Calculated properties

Within MACE-MPA-0 (machine-learned potential), orthorhombic Ag2 Ge1 O4 Pb1 (Ama2, orthorhombic) is found to have a V/N of 16.0 Å³/atom.

Within GGA-PBEsol, trigonal Cr2 Se1 Te1 (P-3m1, trigonal) is found to have a theoretical VBM–CBM gap of 0.00 eV.

Within GGA-PBE, tetragonal Ge1 Ni1 Pt1 Si1 (P4mm, tetragonal) (+1.5% equibiaxial strain in (010)) is found to have a c-axis length of 5.075 Å, a calculated density of 10.30 g/cc, an avg. NN distance rNN of 2.487 Å, a shortest center-to-vertex distance in the Ge coordination polyhedron of 2.500 Å, a longest Ge bond length in the first coordination shell of 2.553 Å and an out-of-plane strain ε⊥ for the (010) orientation of -2.295 %.

Within r²SCAN+D3(BJ), SnPt2S3Se3 (P3m1) (+1.5% uniaxial strain along [11-20]) is found to have a strain energy per atom of 2.103 meV/atom and a longitudinal stress in uniaxial tension (+) or compression (−) of 2.098 GPa.

Within PBE+D3(BJ), monoclinic S5 Se3 W4 (Pm, monoclinic) (+0.5% equibiaxial strain in (001)) is found to have a directionally averaged hole effective mass (harmonic mean) of 0.686 m_0, a strain energy per atom of 0.708 meV/atom and a mean in-plane stress σ∥ (positive = tensile) of 1.350 GPa.

Within GGA-PBEsol, monoclinic Cd1 Mg2 S4 Zn1 (Cm, monoclinic) (remark: without LO-TO splitting) is found to have a top zone-centre optical mode of 359 cm⁻¹.

Within GGA-PBE, triclinic Hf1 S8 Zr3 (P1, triclinic) (uniaxial strain ε = -1.6% along [100]) is found to have a directionally averaged hole effective mass (harmonic mean) of 0.446 m_0, a strain energy per atom of 1.374 meV/atom and a longitudinal stress in uniaxial tension (+) or compression (−) of -1.199 GPa.

In4Al2B2Sb3As5 (C2) was studied in HSE, where its theoretical VBM–CBM gap equals 0.56 eV.

tetragonal Ag1 Ga1 Re2 (P4/mmm, tetragonal) was studied in r²SCAN, where its DOS within ~0.2 eV of EF equals 0.848 states/eV per atom and its mean Fermi speed equals 4.563 10⁵ m/s.

In the lab, SiO2 (quartz, P3121) at ambient pressure shows a band gap of 9.0 eV (approximate). Within HSE06@PBE, alpha-quartz SiO2 (P3221) (at 4.5 GPa) is found to have a theoretical VBM–CBM gap of 8.21 eV.

Within DFT-LDA, cubic Si7 Sn1 (P-43m, cubic) (remark: doubtful: the gap is so narrow that the bands may be crossed or inverted) is found to have a theoretical lowest direct bandgap of 0.118 eV.

trigonal Mo1 N2 Zr1 (P-3m1, trigonal) was studied in r²SCAN (remark: doubtful), where its DOS within ~0.2 eV of EF equals 0.312 states/eV per atom.

Experimentally, unstrained SrTiO3 (perovskite, Pm-3m) has an electronic permittivity of 5.2. Within GGA-PBE, cubic SrTiO3 (Pm-3m) (+0.5% biaxial strain in the (001) plane) is found to have a minimum optical phonon frequency ω_min at the Γ point (imaginary modes negative) of -162.3 cm⁻¹ and a relative permittivity εr (electronic contribution, averaged over directions) of 6.370.

Within SevenNet-0 (machine-learned potential), tetragonal Mn1 Ni3 Pt3 Ru1 (P4mm, tetragonal) (+1% equibiaxial strain in (001)) (remark: doubtful: it relaxed to a cell whose proportions differ from the given one's by over 8%) is found to have a strain energy per atom of 0.720 meV/atom and a mean in-plane stress σ∥ (positive = tensile) of 0.860 GPa.

Within DFT-LDA, monoclinic Hf3 O8 Zr1 (C2/m, monoclinic) is found to have a lattice parameter along the a axis of 9.574 Å, a cell parameter along the b axis of 6.385 Å, a c-axis length of 4.787 Å, a calculated density of 8.565 g/cc, an avg. NN distance rNN of 2.063 Å and a lattice angle β of the conventional cell of 90.06 deg.

Within revTPSS, W2C (P-31m) is found to have a V/N of 12.3 Å³/atom.

As measured, unstrained MoN (P63mc) has a volume of 10.01 Å³/atom (diffraction). delta-MoN (P6_3mc, hexagonal) (uniaxial strain ε = -3% along [1-100]) was studied in r²SCAN, where its V/N equals 9.9 Å³/atom.

A nanosheet of Pt1 Se8 Sn1 Zr2 (uniaxial ε = -0.8% along the shortest lattice translation) was studied in DFT-LDA, where its CBM depth below vacuum equals 5.34 eV.

CuInO2 (P4mm) (at 4 GPa) was studied in GGA-PBE, where its theoretical VBM–CBM gap equals 0.00 eV.

monoclinic N5 Ti2 Zr3 (C2/m, monoclinic) was studied in GGA-PBEsol, where its E_form equals -1.91 eV/atom.

tetragonal Al2 Fe1 (I4/mmm, tetragonal) (with the lattice vectors of RuAl2) was studied in GGA-PBEsol, where its minimum optical phonon frequency ω_min at the Γ point (imaginary modes negative) equals 219.7 cm⁻¹.

orthorhombic Ca2Si (uniaxial strain ε = -1% along [010]) was studied in r²SCAN, where its strain energy per atom equals 0.546 meV/atom and its longitudinal stress in uniaxial tension (+) or compression (−) equals -0.601 GPa.

CuPt-ordered InGaSb2 (R3m, rhombohedral) (uniaxial strain ε = -2.4% along [0001]) was studied in GGA-PBE, where its lattice parameter along the a axis equals 4.572 Å, its c-axis length equals 21.77 Å, its calculated density equals 5.410 g/cc, its avg. NN distance rNN equals 2.724 Å, its shortest center-to-vertex distance in the In coordination polyhedron equals 2.816 Å and its longest In bond length in the first coordination shell equals 2.834 Å.

CdI2-type MgI2 (P-3m1) (-0.8% biaxial strain in the (0001) plane) was studied in GW (G0W0 from PBE), where its theoretical lowest direct bandgap equals 5.506 eV.